Calculated properties

According to DFT-HSE06, Se substituting for S in Ba2Ca2SbBiS (I4mm) (1 in 5) has a substitutional energy of 0.70 eV.

At the DFT-r2SCAN level, Ba3CuIn (C2/m) shows a minimum interatomic distance of 2.434 Å.

At the DFT-PBEsol level, Fe8Al7Pt (Cmmm) (middle pair) shows a density of states N(E) averaged over approximately EF ± 0.4 eV of 1.214 states/eV per atom, a degree of spin polarisation around EF of -37.86 %, a total magnetization of the cell of 7.893 μB and a highest spin magnetic moment among all atomic sites of 0.955 μB.

At the DFT-r2SCAN level, Cd_Ga (site 1 of 2) in ordered Sc0.2In0.4Ga0.4N (R3m) (sublattice concentration 1/6) shows a unit-cell edge length a of 3.410 Å, a c-axis lattice parameter of 41.55 Å, a doped-site bond distance d_avg, averaged over the 4 nearest neighbours of 2.261 Å and a relative change in volume per atom of 2.073 %.

According to DFT-HSE06, Zn_Ag (next to 8 Ag and 4 Au) in AuAg2 (Fddd) (sublattice concentration 1/16) has a density of states N(E) averaged over approximately EF ± 0.4 eV of 0.242 states/eV per atom.

At the EV93 level, an ultrathin sheet of orthorhombic silicon diphosphide (Pnma) (1-layer) shows a CBM effective mass of 0.27 m_e.

At the r²SCAN+rVV10 level, In_Cr^{0} in CrIn2Se4 (Imma) (28-atom supercell, referenced to the pure elements) (remark: doubtful: it includes the strain energy of another functional's geometry) shows a formation enthalpy of 0.58 eV.

Experimentally, NiTa2O6 (P42/mnm) has an ordered moment of 1.93 μB (tri-rutile, for Ni, 2 K, neutron powder diffraction). According to DFT-HSE06, NiTa2O6 (P42/mnm) has a calculated largest gap near EF of 4.219 eV, a calculated energy of the lowest unoccupied state relative to the highest occupied state of 4.219 eV and a highest spin magnetic moment among all atomic sites of 1.735 μB.